Crystal, Space group, System, Functional, Result, experiment
SnCSi, P3m1, "In-on-Sn substitution (In_Sn) (4-fold site), substituted fraction x = 1/8", GGA-PBEsol, lattice parameter along the a axis 3.617 Å; lattice parameter c 9.080 Å; mean dopant–neighbour distance over the 4 closest atoms 2.240 Å; relative change in mean atomic volume -0.221 %, -
W3MoS2Se6, P3m1, "Sb substituting for Se (site 6 of 6), 16.7% Sb", PBE+D3(BJ), lattice parameter along the a axis 3.233 Å; lattice parameter c 25.81 Å; mean dopant–neighbour distance over the 3 closest atoms 2.877 Å; relative change in mean atomic volume 1.459 %, -
SnGeO₄, Pmmm, -, GGA-PBEsol, lattice parameter along the a axis 3.060 Å; lattice constant b 6.513 Å; lattice parameter c 6.558 Å; mass density 6.489 g cm⁻³; average distance from each atom to its closest neighbor 1.953 Å; avg. distance from Ge to its 6 NNs 1.958 Å, -
TiMo₂NbS₈, P3m1, -, PBE+D3(BJ), lattice parameter along the a axis 3.220 Å; lattice parameter c 23.81 Å, -
beta-Co, -, -, GGA-PBEsol, lattice parameter along the a axis 3.463 Å; mass density 9.423 g cm⁻³; average distance from each atom to its closest neighbor 2.449 Å; avg. distance from Co to its 12 NNs 2.449 Å, "a = 3.544 Å (β, fcc, 298 K), density = 8.8 g/cm³ (fcc, 298 K)"
Hf₄N₃, R3m, -, GGA-PBE, lattice parameter along the a axis 3.197 Å; lattice parameter c 31.77 Å; mass density 13.39 g cm⁻³; average distance from each atom to its closest neighbor 2.255 Å; minimum nearest-neighbour distance 2.225 Å, -
LiBe₂PbGe, P4/nmm, -, GGA-PBE, lattice parameter along the a axis 3.916 Å; lattice parameter c 11.12 Å; mass density 5.936 g cm⁻³; average distance from each atom to its closest neighbor 2.563 Å; minimum nearest-neighbour distance 2.404 Å, -
perovskite YTiO₃, Pnma, -, DFT-LDA, lattice parameter along the a axis 5.595 Å; lattice constant b 7.507 Å; lattice parameter c 5.204 Å; mass density 5.614 g cm⁻³; average distance from each atom to its closest neighbor 2.034 Å; minimum nearest-neighbour distance 1.972 Å, "a = 5.69, b = 7.583, c = 5.318 Å (127 K, diffraction, on the paper's own axes)"
Al2PAs, R3m, "Mg substituting for Al (next to 1 As and 3 P), 1 in 14", r2SCAN meta-GGA, lattice parameter along the a axis 3.946 Å; lattice parameter c 19.48 Å; mean dopant–neighbour distance over the 4 closest atoms 2.530 Å; relative change in mean atomic volume 1.199 %, -
Zr₃Si₃N₈, R3, -, GGA-PBEsol, lattice parameter along the a axis 9.186 Å; lattice parameter c 6.701 Å; mass density 4.781 g cm⁻³; average distance from each atom to its closest neighbor 1.810 Å; avg. distance from Zr to its 4 NNs 2.103 Å, -
Cd2SSe, R3m, "As substituting for S, under +0.5% of biaxial strain in the (0001) plane ({111} on the underlying cubic axes), 1 in 7", GGA-PBEsol, lattice parameter along the a axis 4.233 Å; lattice parameter c 20.60 Å; mean dopant–neighbour distance over the 4 closest atoms 2.583 Å; relative change in mean atomic volume 0.101 %, -
KSn2Cl5, I4/mcm, -, r2SCAN meta-GGA, lattice parameter along the a axis 8.030 Å; lattice parameter c 14.05 Å, -